Simulation summary

Calculations on ordered MnGe₂Se₀.₅Te₂.₅ [C2/m] with SevenNet-0 (machine-learned potential) (remark: not the ground state) yield a mean atomic volume of 25.8 Å³ per atom.
With rVV10, we obtain for C₆H₈N₈O₈ [C2/m] (at 3 GPa) a mean atomic volume of 8.6 Å³ per atom. In experiments on C6H8N8O8 (C2/m) at ambient pressure, the volume is 9.69 Å³/atom (294 K, diffraction).